Simulation summary

Ba2ZrPbO6 (space group No. 87) by SevenNet-l3i5 (machine-learned potential) => volume 15.8 Å³/atom
CO2 (carbon dioxide) (space group No. 180) by AM05 (remark: doubtful) => hole mass (harmonic mean over directions) 1.781 m_e
Li2Co3NbO8 (space group No. 166), -1% uniaxial deformation along [1-100] by PBE (remark: doubtful) => mean electron effective mass 1.30 m_e
MgS2 (space group No. 166), +1.5% shear deformation between [0001] and [1-100] by PBEsol (remark: without LO-TO splitting) => highest zone-center phonon frequency 508 cm-1
Pb2SnTi3O9 (space group No. 164) by PBEsol => formation energy -2.34 eV/atom
WMo (space group No. 67), under biaxial strain of -0.8% in the (001) plane by PBEsol (remark: doubtful) => energy relative to the unstrained cell 3.110 meV/atom
LiNaO (space group No. 129) by WC => volume 10.3 Å³/atom
MgZnO2 (space group No. 166), under biaxial strain of -0.5% in the (0001) plane by PBE => theoretical band gap 2.93 eV; vs lab value: MgZnO2 (alloy, P63mc): band gap 4.5 eV (film)